DFT results

We ran HSE06, corrected for spin-orbit coupling on Th3P4-type Nd3Te4 (remark: 4f levels left out) and found that its computed bandgap energy is 0.0 eV. When CdCl2-type cobalt(II) chloride is calculated with vdW-DF3-opt2, the unit cell dimension a is 3.476 angstrom and the length of lattice vector c is 17.020 angstrom. In experiments on CoCl2 (R-3m), a = 3.54 Å (CdCl2 type). We ran HSE06+D3, Reuss's bound, as under hydrostatic pressure on pyrite cobalt disulfide (remark: near a switch in D3) and found that its bulk elastic modulus is 95 GPa. In experiments on it, the bulk modulus is 118.3 GPa (cattierite, single crystal, isothermal, linear P-V fit to 3.6 GPa, static compression). When AlB2-type ZrB2 (P6/mmm) is calculated with PET-OMATPES (a learned potential that was trained on r2SCAN), at its own relaxed structure and not DFT's, the volume per atom is 10 Å³ per atom. Experimentally, ZrB2 (P6/mmm) has a volume of 10.18 Å³/atom (diffraction).